WC run on AlBN2 in P3m1, -3% biaxial strain parallel to (0001) finished: average volume per atom = 7.8 Å3/atom
PW91 run on ordered AlP0.5As0.5 in R3m finished: electron effective mass m* = 0.33 m_0
HSE06@PBE run on NaCl-type SrSe finished: theoretical direct band gap = 3.787 eV [experiment: smallest direct gap = 4.47 eV (NaCl type, single crystal, 2 K, direct gap at X point)]
DFT-PBE run on ScCrH2 in Pmmm finished: density of states N(E) averaged over approximately E_F ± 0.2 eV = 0.405 states/eV per atom, average v_F = 3.282 10⁵ m/s, spin polarization ratio near the Fermi energy = -12.89 %, max. atomic spin moment m_s = 1.778 Bohr magnetons
DFT-PBEsol run on D019 Mg0.25Cd0.75 in P63/mmc finished: average volume per atom = 19.9 Å3/atom [experiment: volume = 21.22 Å³/atom (diffraction)]
PET-OMAD-S (machine-learned potential) run on NaYAsBr in R3m, (0001) in-plane biaxial strain of +2%, no out-of-plane cell relaxation (remark: without LO-TO splitting) finished: top zone-centre optical mode = 196 1/cm
DFT-PBEsol run on AgGaO2 in P63/mmc, on the lattice of AgAlO2 (remark: without LO-TO splitting) finished: top zone-centre optical mode = 760 1/cm [experiment: unstrained AgGaO2 (3-layer polytype, R-3m): highest zone-centre phonon = 674 cm⁻¹ (powder, Raman)]
DFT-PBE run on K3TaNb2O9 in Cm, -2% biaxial strain parallel to (100) finished: electron effective mass m* = 0.44 m_0
DFT-PBEsol run on GaAlB3N5 in R3m, +1.5% biaxial strain parallel to (11-20) finished: hole conductivity effective mass (directional harmonic mean) = 0.912 m_0, strain energy per atom = 6.571 meV/atom, average in-plane stress (tensile positive) = 8.942 GPa
DFT-PBEsol run on CrSnTe3, 2D slab finished: magnetization M = 0.60 μB/atom
SevenNet-0 (machine-learned potential) run on Ba2ScTaO6 in P4/mmm finished: lowest optical-branch frequency at the BZ center (negative for an imaginary mode) = -97.69 1/cm
optB88-vdW run on Ba2ZrTiO6 in P4/mmm, -1.5% biaxial strain in the (001) plane (remark: doubtful) finished: hole conductivity effective mass (directional harmonic mean) = 1.250 m_0
PBE+D3(BJ) run on CrI2 in P21, +1.5% biaxial strain parallel to (010) finished: magnetization M = 0.00 μB/atom
DFT-PBEsol run on HfVO4 in P21, spins alternating (010) planes finished: density of states N(E) averaged over approximately E_F ± 0.4 eV = 0.384 states/eV per atom, spin polarization ratio near the Fermi energy = 10.32 %, max. atomic spin moment m_s = 1.048 Bohr magnetons, relative energy vs. FM start = 73.43 meV per V atom
DFT (LDA) run on ordered Sn0.5Si0.5O2 in P321 (remark: without LO-TO splitting) finished: top zone-centre optical mode = 1173 1/cm
GW (G₀W₀@PBE) run on CaMgF4 in Cmmm, +3.6% [100] uniaxial strain, lateral dimensions fixed finished: theoretical bandgap energy = 10.35 eV